Computed values

| crystal | space group | theory | rigidity modulus [GPa] | modulus of elasticity [GPa] | measured |
|---|---|---|---|---|---|
| Cd3SF4 | R-3m | r²SCAN+rVV10 | 36 | 97 | - |
| SbB5As4O20 | I-4 | r2SCAN meta-GGA | 41 | 98 | - |
| Hf₄Lu₂BaS₁₂ | No. 2 | r²SCAN+rVV10 | 26 | 63 | - |
| Ti₄Mn₃LaO₁₂ | No. 204 | r²SCAN+U | 103 | 265 | - |
| Ir₃Sb₂Te₉ | No. 63 | r2SCAN meta-GGA | 22 | 55 | - |
| Cu₄Ir₂Cs₂P₅ | No. 139 | DFT (PBEsol) | 38 | 95 | - |
| Al₃MnZrY | No. 186 | r2SCAN meta-GGA | 74 | 176 | - |
| elpasolite LaNaCs₂F₆ | - | r2SCAN meta-GGA | 18 | 45 | - |
| BaB₂O₄ | No. 15 | r²SCAN+rVV10 | 28 | 74 | BaB2O4 (β, R3): Young's modulus = 30 GPa; BaB2O4 (phase not stated): shear modulus = 11 GPa |
| cubic BP | - | r2SCAN meta-GGA | 174 | 389 | shear modulus = 157 GPa (polycrystal, derived from nanoindentation modulus and X-ray bulk modulus), Young's modulus = 362 GPa (polycrystal, nanoindentation) |
| Rb2ZnBeFeTe4 | I222 | r²SCAN+rVV10 | 12 | 31 | - |
| Rh6CuIn5 | C2/m | DFT (PBEsol) | 75 | 198 | - |
| AuTi₂N | No. 129 | r2SCAN meta-GGA | 82 | 212 | - |
| RbAsS₆ | No. 11 | r²SCAN+rVV10 | 6 | 15 | - |
| NiLi₂Ge | No. 216 | r2SCAN meta-GGA | 52 | 128 | - |
| MnTh₃Si₅ | No. 74 | r2SCAN meta-GGA | 63 | 158 | - |
| Zn₆Ag₇Pd₆Rh | No. 8 | r2SCAN meta-GGA | 42 | 114 | - |
| Ti3H | R-3m | r2SCAN meta-GGA | 52 | 137 | - |
| Sc₄Ba₃O₉ | No. 148 | r²SCAN+rVV10 | 69 | 177 | - |
| Ga₃IO₈ | No. 113 | r²SCAN+rVV10 | 92 | 240 | - |
| KPtVS4 | P42/mnm | r²SCAN+rVV10 | 9 | 24 | - |
| W₅Ge₃ | No. 129 | r2SCAN meta-GGA | 163 | 400 | - |
| Ni₂Lu₂O₇ | No. 227 | r2SCAN meta-GGA | 125 | 315 | - |
| HfZr3O8 | P-1 | r2SCAN meta-GGA | 95 | 244 | - |